Calculated properties

monoclinic MnCrAlB2 (space group C2/m) / hybrid DFT (HSE06) (remark: doubtful) / calculated band gap 0.6 eV
cubic ordered CdTe0.25Se0.75 (space group Pm-3m) / DFT (r2SCAN) / density of states within about 0.2 eV of the Fermi level 0.219 states/eV per atom
monoclinic CoInSi (space group P2_1/m), +3% biaxial strain in (010), no Poisson relaxation / hybrid DFT (HSE06) / lowest optical phonon at the zone centre (negative if imaginary) 95.65 cm⁻¹
Cs2InCl5 (space group I4mm) / DFT (PBEsol) / lowest optical phonon at the zone centre (negative if imaginary) 24.72 cm⁻¹ / mean electronic relative permittivity 2.696 / long-wavelength refractive index (mean over directions) 1.642 / birefringence (extraordinary less ordinary index) -0.042
rhombohedral La2SeF2Cl2 (space group R-3m), [1-100] axis strained uniaxially by +2.4% / rVV10 / volume 23 Å³ per atom
Heusler MnFe2Si / hybrid DFT (HSE06) (remark: doubtful) / volume 12 Å³ per atom [lab value: volume 10.92 Å³/atom (diffraction)]
cubic CaAg2In (space group Fm-3m), under 6 GPa / rSCAN / volume 20 Å³ per atom
tetragonal ordered Mg0.25Hg0.75S (space group P-4m2) / DFT (r2SCAN) / energy of formation -0.6 eV per atom
tetragonal YBaCuFeO5 (space group P4mm) / PET-OMat-S (machine-learned potential) (remark: not the ground state) / volume 13 Å³ per atom
tetragonal TaVSn2 (space group I4mm), under 3 GPa / DFT (PBEsol) / lowest optical phonon at the zone centre (negative if imaginary) 69.98 cm⁻¹
InAl2P3 (space group P3m1), -0.5% biaxial strain in the (0001) plane / DFT (PBEsol) / energy relative to the unstrained cell 0.610 meV/atom / mean in-plane stress, positive in tension -0.851 GPa
cubic Sr3AlO (space group Pm-3m), constrained to the Sr3InO lattice / DFT (r2SCAN) / mean distance to the nearest neighbour 2.819 Å / mean distance from the Al site to its 12 nearest neighbours 3.682 Å
rhombohedral Ti3VC2N2 (space group R-3m) / HISS / calculated band gap 0.0 eV
orthorhombic MoHfTaC3 (space group Imm2) / r²SCAN+SOC / volume 11 Å³ per atom
rhombohedral MgAl2TiO6 (space group R3), [0001] axis strained uniaxially by -3.6% / DFT (r2SCAN) / energy relative to the unstrained cell 12.32 meV/atom / uniaxial stress, positive in tension -11.72 GPa
monoclinic BaSbAs (space group P2_1/m) / SevenNet-0 (machine-learned potential) / lowest optical phonon at the zone centre (negative if imaginary) 36.46 cm⁻¹
monoclinic La2TaNbO8 (space group Cm) / DFT (r2SCAN) / volume 14 Å³ per atom
rhombohedral NaICl6 (space group R-3) / vdW-DF-C09 / volume 25 Å³ per atom
monoclinic Sn2HfGeN4 (space group Cm), [010] axis strained uniaxially by +1% / DFT (r2SCAN) / energy relative to the unstrained cell 0.865 meV/atom / uniaxial stress, positive in tension 1.795 GPa
rhombohedral In6GaNAs6 (space group R3m) / HSE12 / calculated band gap 0.0 eV
hexagonal BaRh3B2 (space group P6/mmm), -2% biaxial strain parallel to (0001) / hybrid DFT (HSE06) (remark: without LO-TO splitting) / top optical phonon 581 cm⁻¹
Na2CaSnBr6 (space group R3) / MACE-MPA-0 (machine-learned potential) / energy of formation -1.6 eV per atom
TiPt4Al (space group Cmmm), on the lattice of TiCu4Al / EAM (force field) / lowest optical phonon at the zone centre (negative if imaginary) -59.12 cm⁻¹
trigonal Be3HgS3Se (space group P3m1) / DFT (PBEsol) / elastic Debye temperature 374.4 K
monoclinic indium monoselenide (space group C2/m), [001] axis strained uniaxially by -3% / r²SCAN+D3(BJ) (remark: doubtful: it relaxed to a cell whose proportions differ from the given one's by over 8%) / energy relative to the unstrained cell 0.801 meV/atom / uniaxial stress, positive in tension -0.325 GPa
hexagonal YHfPt4Si2 (space group P-6m2) / DFT-LDA / energy of formation -1.1 eV per atom
LiMgPdSn-type MnFeCoSi / vdW-DF-cx / largest spin moment on one atom 2.578 μB [lab value: ordered moment 2.22 μB (polycrystal, for Mn, 295 K, XMCD sum rules)]
Cd4Hg3S6Se (space group R3m), at 1 GPa / Stillinger-Weber (force field) (remark: without LO-TO splitting) / top optical phonon 381 cm⁻¹
monoclinic ordered PbSi1.5Ge1.5 (space group Cm) / DFT-LDA / calculated band gap 0.0 eV
cubic Sr3HgF8 (space group Pm-3m) / DFT (r2SCAN) / mean electron mass 0.69 electron masses
orthorhombic ordered GeS0.25Se0.75 (space group Pmmm) / hybrid DFT (HSE06) / lowest optical phonon at the zone centre (negative if imaginary) -143.0 cm⁻¹
monoclinic Mo3S3Se2Te (space group Cm), +1.5% biaxial strain parallel to (001) / MACE-MPA-0+D3(BJ) (machine-learned potential) / volume 20 Å³ per atom